Calculated properties

When PbGeSi6 [Cm] is calculated with SG4, the E_form is 0.18 eV/atom. We ran HSE06 hybrid DFT on Nb2LuLaO8 [Cm] (biaxial ε_∥ = +2%, (001) plane) and found that its calculated band gap is 4.17 eV. We ran DFT (PBEsol) on Ag2ZnCa3 [P4/mmm] and found that its electrical resistivity at 300 K is 16.5 micro-ohm cm. When SrCd2PtPb [I4mm] is calculated with DFT (PBEsol), the calculated band gap is 0.00 eV. When Ga2AlZr6N3 [C2/m] is calculated with r²SCAN+D3(BJ)-ATM+SOC, the density of states within about 0.4 eV of the Fermi energy is 0.355 states/eV per atom. When AlLi2BSe4 [I-4] is calculated with DFT (PBEsol), the frequency of the lowest Γ-point optical mode (negative values denote imaginary frequencies) is 75.50 1/cm, the average high-frequency dielectric constant is 5.702, the long-wavelength index of refraction (isotropic average) is 2.388 and the optical birefringence (extraordinary minus ordinary) is 0.052. We ran SOGGA on cubic BaSi2 (biaxial ε_∥ = -2.4%, (001) plane) (remark: without LO-TO splitting) and found that its ω_max(Γ) is 403 1/cm. As measured, BaSi2 (orthorhombic, Pnma) has a highest zone-centre phonon of 486 cm⁻¹ (film, Raman microscopy). When In2AlN3 [P-3m1] (-2.4% biaxial strain in the (0001) plane) is calculated with DFT-LDA, the calculated direct band gap is 1.281 eV. When pyrochlore Sc2Si2O7 ((111) plane strained biaxially by -3%, remaining dimensions unchanged) is calculated with r²SCAN+D3(BJ)-ATM, the calculated band gap is 4.45 eV. When LaTaNbCu2 [I-4m2] is calculated with r2SCAN meta-GGA, the average volume per atom is 19.6 Å³/atom. We ran DFT (PBEsol) on AlTlLi2Se4 [I-4] and found that its E_form is -0.83 eV/atom. When Ga3AlAs3Sb [Amm2] is calculated with AK13, the calculated direct band gap is 1.155 eV. We ran DFT-LDA on ordered Ga0.125Al0.875P [P3m1] (remark: doubtful: it includes the strain energy of another functional's geometry) and found that its E_form is -0.60 eV/atom. We ran r²SCAN+rVV10 on Zr2Mg3Cs2S8 [P-1] and found that its average volume per atom is 27.2 Å³/atom. When BeRb2O2 [I4/mmm] (fixed K2BeO2 cell) is calculated with HSE06 hybrid DFT, the avg. NN distance r_NN is 1.942 angstrom and the average Rb-site bond length (5 nearest neighbors) is 2.796 angstrom. We ran HSE06 hybrid DFT on Ag2Ga2Se3Te [C2] (remark: without LO-TO splitting) and found that its ω_max(Γ) is 236 1/cm.